rhombohedral ordered Cd0.2Zn0.8S(11-20) surface (R3m), 5.8 Å film by LDA → calculated electronic band gap 2.64 eV [experiment: Cd0.2Zn0.8S (alloy, F-43m): band gap 3.25 eV (film, 190 nm, optical absorption)]
tetragonal LaCeO2Te(100) surface (I4mm), 4.1 Å film by GGA-PBE → WF 2.25 eV
bcc elemental iron(111) surface, 10.6 Å film by WC → DOS within ~0.2 eV of E_F 1.184 states/eV per atom, spin polarization P close to the Fermi level 13.85 %, maximum site-projected spin moment 2.772 μ_B
cubic dilithium sulfide(110) surface, 10.1 Å film by HSE06@PBE → calculated electronic band gap 4.40 eV
tetragonal K2PtBr4 (potassium bromoplatinite) (P4/mmm), Se(Br), under +2.4% of biaxial strain in the (001) plane (on the ordered crystal's own axes), 6.25% Se by GGA-PBE → unit cell dimension a 7.679 Å, c lattice constant 4.372 Å, mean distance between the dopant and the closest atom 2.366 Å, change in cell volume per atom -0.645 %
tetragonal ordered In0.8Al0.2P0.8Sb0.2 (I-4) by PBE0@PBE → calculated electronic band gap 2.16 eV
monoclinic Bi2In2As3Br3 (Cm), nanosheet, 3 layers by r²SCAN+D4 (remark: doubtful) → WF 5.41 eV
rhombohedral ZnSiN2 (zinc silicon nitride) (R3m) by LDA (remark: doubtful: it includes the strain energy of another functional's geometry) → formation energy from the elements -0.97 eV per atom
monoclinic Nb2Cr2CN(010) surface (P21/m), 7.6 Å film by r²SCAN+rVV10 (remark: doubtful) → WF 4.03 eV
monoclinic NiNbO4 (P2/c) by r²SCAN (remark: doubtful: the gap is so narrow that the bands may be crossed or inverted) → calculated electronic band gap 0.13 eV
zinc-blende InAs (F-43m), Zn substituting for In, 1 in 16 by SevenNet-0 (machine-learned potential) → substitution energy E_sub -0.16 eV
monoclinic Hf2Nb4B3C2 (C2) by GGA-PBE → formation energy from the elements -0.64 eV per atom